Benchmark for LaRhAl4Si2 (P4/mmm)

### Debye temperature
| source | value | notes |
|---|---|---|
| expt. | 414 K | tetragonal, isostructural to EuRhAl4Si2, single crystal, calorimetric, heat capacity |
| expt. | 391 K | calorimetric, T^3 term of the heat capacity below 7 K |
| DFT (PBEsol) | 429.8 K | calculated |
| PET-MAD-S 1.6 (machine-learned potential) | 450.8 K | calculated |
| HSE06 hybrid DFT | 425.5 K | calculated |
| r2SCAN meta-GGA | 432 K | calculated |
| PET-OMat-S (machine-learned potential) | 407.5 K | calculated |
| PET-OMAD-S (machine-learned potential) | 408.6 K | calculated |